[rSCAN] SnGeSeTe, two-dimensional crystal, uniaxial Δa/a0 = +1.6% at fixed transverse dimensions, with a the shortest lattice vector (remark: doubtful): E_vac − E_CBM = 3.3 eV
[SevenNet-0 (machine-learned potential)] IrPt3Ni4Si8 in Pm: lowest q = 0 optical phonon frequency ν_opt (minus sign if imaginary) = 55.27 cm⁻¹
[PBE] WMoO6 in No. 99, -1% (001) biaxial strain: strain energy per atom = 3.394 meV/atom, average in-plane stress (tensile positive) = -3.615 GPa
[PET-OMat-S+D3(BJ) (machine-learned potential)] Cs6OCl4 in No. 167, -1% (0001) biaxial strain: V/N = 38 Å^3/atom; vs experiment: unstrained Cs6OCl4 (R-3c): volume = 38.18 Å³/atom (diffraction)
[SevenNet-0 (machine-learned potential)] Cu2ScAlO4 in P2/m: formation enthalpy = -2.2 eV/atom
[revTPSS] ZrSi3O8 in No. 12: hole conductivity effective mass (directional harmonic mean) = 1.574 m₀
[optB86b-vdW] Co4AgCu3 in No. 139, ε_[001] = +2.4%, uniaxial: density of states within about 0.2 eV of the Fermi energy = 1.037 states/eV per atom, spin polarization near the Fermi level = -71.07 %, maximum local spin moment = 1.715 μB
[SCAN] Pt3Hg in No. 221, +1.6% (111) biaxial strain: V/N = 16 Å^3/atom
[WC] K2BaGeO4 in I-4, at 6 GPa: electron effective mass = 0.41 m₀
[WC+SOC] SnSi2CGe2 in P3m1, at 15 GPa: density of states within about 0.4 eV of the Fermi energy = 0.165 states/eV per atom
[HSE06] sodium ferrite (NaFeO2) in No. 166, ferromagnetic (11-20) sheets with alternating magnetization: total magnetic moment per atom = 0.0 μB/atom
[SevenNet-l3i5+D3(BJ) (machine-learned potential)] sodium bismuth titanate (NaBiTi2O6) in No. 99, +1% (001) biaxial strain: strain energy per atom = 0.931 meV/atom, average in-plane stress (tensile positive) = 1.283 GPa
[PBEsol] Co5Pt3Pd2 in No. 10, ferromagnetic (010) sheets with alternating magnetization: ρ = 14.23 g cm⁻³, average distance from each atom to its closest neighbor = 2.598 Å
[SevenNet-l3i5 (machine-learned potential)] rutile-type tellurium dioxide: formation enthalpy = -0.8 eV/atom; vs experiment: TeO2 (P41212): formation enthalpy = -77.3 kcal/mol (298 K)
[WC] Sn2CSi5 in No. 35: V/N = 21 Å^3/atom
[r2SCAN+rVV10] NbMoO4 in No. 31: density of states within about 0.4 eV of the Fermi energy = 0.404 states/eV per atom
[PBE+D3(BJ)] orthorhombic tridymite (SiO2) in C2221, -1% uniaxial strain along [100]: calculated min. direct gap = 5.528 eV; vs experiment: unstrained SiO2 (P42/mnm): optical gap = 8.75 eV (single crystal, 290 K, optical absorption threshold)
[PBE] ZrFe2C in No. 225, in the TiFe2C lattice (remark: doubtful): density of states within about 0.2 eV of the Fermi energy = 0.071 states/eV per atom
[PBE+U] GdNiAl9 in No. 194: maximum local spin moment = 6.980 μB
[PBEsol] Nb3Ti2Si3 in No. 193: V/N = 15 Å^3/atom
[PBEsol] TaTi2C2N in No. 164: density of states within about 0.2 eV of the Fermi energy = 0.351 states/eV per atom, ħω_p (directional average) = 6.307 eV, in-plane Drude plasma frequency = 6.419 eV, ħω_p,c = 6.076 eV, direction-averaged ρλ = 8.457 10⁻¹⁶ Ω m², ab-plane ρ × λ = 8.254 10⁻¹⁶ Ω m²
[GW (G0W0 from PBE)] CdZnSn2O6 in No. 146: calculated electronic band gap = 2.6 eV
[SevenNet-0 (machine-learned potential)] WMo2N3 in No. 194 (remark: without LO-TO splitting): highest Γ-point phonon frequency = 719 cm⁻¹
[PW91] LuNi2 Laves phase, +1.6% axial strain along [001] at fixed cross-section: density of states within about 0.2 eV of the Fermi energy = 0.693 states/eV per atom